First-principles data

At the DFT-r2SCAN level, orthorhombic P2Zn (Pna2_1, #33) shows a hole eff. mass (a direction) of 0.38 m_0, a hole effective mass along the c axis of 0.63 m_0 and a b-axis hole mass mh,b of 0.71 m_0. Measurements on P2Zn (P21/c) find a hole mass of 4.27 m_e (along a, exciton reflectivity and transmission spectra).
At the DFT-r2SCAN level, tetragonal Fe5V4Zn (P4/mmm, #123) shows a density of electronic states at εF of 0.84 per eV per atom.
According to DFT-r2SCAN, Y2Pd2O5 (P42/m) has a calculated bandgap of 1.6 eV.
According to r²SCAN+rVV10, PrLuSe3 (Cmcm) has a hole effective mass along the c axis of 0.31 m_0, a b-axis hole mass mh,b of 1.1 m_0 and a hole eff. mass (a direction) of 1.2 m_0.
At the DFT-r2SCAN level, rhombohedral MgNi4Sn2Y (R-3m, #166) shows an imaginary dielectric function ε2 (interband only) at 3 eV of 8.5 and an imaginary dielectric function ε2 (interband only) at 5 eV of 8.3.
At the DFT-r2SCAN level, orthorhombic AmN3Ta (Pnma, #62) shows a magnitude of ms(Am) with SOC of 4.88 μ_B, a magnitude of ms(N) with SOC of 0.20 μ_B and a net μ_spin (SOC) of 4.84 μB per formula unit.
According to DFT-r2SCAN, Zr2CrAl3 (P63/mmc) has a V/N of 18 Å³/atom.
According to DFT-r2SCAN, hexagonal Ga3RhSr2 (P6_3/mmc, #194) has a Rh 4d orbital occupancy per atom of 8.5, a mean energy of the filled rhodium 4d states measured from the Fermi level of -2.17 eV, a Ga 4s orbital occupancy per atom of 1.3, a mean energy of the filled gallium 4s states measured from the Fermi level of -6.09 eV, a Ga 4p orbital occupancy per atom of 2.5 and a mean energy of the filled gallium 4p states measured from the Fermi level of -2.41 eV.